1. YScAg2Ge2 (P3m1): SCAN near-Fermi-level density of states (DOS, window half-width ≈ 0.2 eV) 0.159 states/eV per atom
2. YAgCuSi₂ (I4̄m2, No. 119): DFT (LDA) ΔEf -0.6 eV atom⁻¹
3. MoRh (P4/mmm, No. 123): HSE12s (remark: without LO-TO splitting) top zone-centre optical mode 201 cm-1
4. zinc blende GaSb (F4̄3m, No. 216): hybrid DFT (HSE06) (remark: doubtful: it includes the strain energy of another functional's geometry) ΔEf -0.2 eV atom⁻¹; vs experiment: formation enthalpy = -41.9 kJ/mol, or -0.217 eV per atom
5. Ba₂SrNiO₄ (C2/c, No. 15): DFT (r2SCAN) (remark: doubtful) electron effective mass m* 2.97 m₀
6. CuAl₇ (Fm3̄m, No. 225), at the lattice parameters of AgAl₇: hybrid DFT (HSE06) theoretical band gap 0.0 eV
7. MoCuAl (P4/nmm, No. 129): PBEsol+DMFT long-time d-shell moment in the paramagnet (maximum over sites) 0.076 μB, largest instantaneous d-shell magnetic moment 1.733 μB, quasiparticle mass renormalisation 1.067
8. Cd3Hg2S4Te (Imm2), +3% biaxial strain in the (100) plane: PET-MAD-S 1.6 (machine-learned potential) (remark: without LO-TO splitting) top zone-centre optical mode 258 cm-1
9. LaSc₃S₄ (Pm3̄m, No. 221): MS2 near-Fermi-level density of states (DOS, window half-width ≈ 0.2 eV) 0.565 states/eV per atom
10. Ba₂CaAu (P4/mmm, No. 123): DFT (LDA) ΔEf -0.3 eV atom⁻¹
11. CdZn₃Te₄ (P4̄m2, No. 115): DFT (LDA) volume 29 Å3/atom
12. YRu₂Sb₂ (I4/mmm, No. 139): DFT-PBEsol compression modulus 131 GPa